Experimentally, Pd (Fm-3m) has a volume of 14.71 Å³/atom (diffraction). We ran DFT (PBE) on Pd and found that its V/N is 15.3 Å³/atom.
We ran PET-MAD-S 1.6+D3(BJ) (machine-learned potential) on Pt3S2Se4 (C2/m) (remark: doubtful: it relaxed to a cell whose proportions differ from the given one's by over 8%) and found that its V/N is 20.3 Å³/atom.